Simulation summary

crystal; space group; system; method; result; experiment
manganese iodide MnI2; #12; at the lattice parameters of MnAt2; TPSSh; largest local magnetic moment (spin contribution) 4.504 μB; unstrained MnI2 (CdI2 type, P-3m1): ordered moment 4.6 μB (for Mn, helimagnetic phase)
lead zinc selenide PbZnSe2; #123; -; MS-B86bl; mean atomic volume 25 Å³ per atom; -
Ca4Mn3Zn intermetallic; #25; at p = 3 GPa; DFT (LDA); "density of electronic states g(E) within roughly 0.2 eV on either side of the Fermi level 1.093 states/eV per atom; near-E_F spin polarization -46.19 %; largest local magnetic moment (spin contribution) 3.611 μB"; -
potassium tin arsenide KSnAs; #186; biaxially strained by +2% in the (10-10) plane; PET-MAD-S 1.6 (machine-learned potential); mean atomic volume 32 Å³ per atom; unstrained KSnAs (P63mc): volume 31.21 Å³/atom (diffraction)
Li2Sc2SiS6; #9; -; DFT-HSE06; compression modulus 26 GPa; -
IrSn2 intermetallic; #225; biaxially strained by +0.75% in the (110) plane; DFT-HSE06; "density of electronic states g(E) within roughly 0.2 eV on either side of the Fermi level 0.347 states/eV per atom; average v_F 8.880 10⁵ m/s"; -
HfPd2Co; P4/mmm; -; PBEsol+DMFT; "largest persistent d-electron local moment in the paramagnet 0.598 μB; largest instantaneous d-shell moment m_inst 1.468 μB; quasiparticle mass renormalisation 1.793"; -
Ta2NbMo5 intermetallic; #139; -; DFT-r2SCAN; "a-axis length 4.526 Å; c-axis length 12.80 Å; calculated density 11.84 g/cm³; mean nearest-neighbor separation 2.765 Å"; -
molybdenum vanadium telluride Mo2VTe6; #12; -; optB88-vdW; "density of electronic states g(E) within roughly 0.2 eV on either side of the Fermi level 0.582 states/eV per atom; near-E_F spin polarization 27.80 %; largest local magnetic moment (spin contribution) 1.718 μB"; -
Ba3NbFe2S9; P-3m1; -; DFT (LDA); net magnetization 0.5 μB per atom; -
triclinic CuWO4; -; -; DFT-r2SCAN; mean atomic volume 11 Å³ per atom; volume 11.02 Å³/atom (diffraction)
InAlBP3; #44; -; DFT-PBEsol; conduction-band effective mass 0.34 m₀; -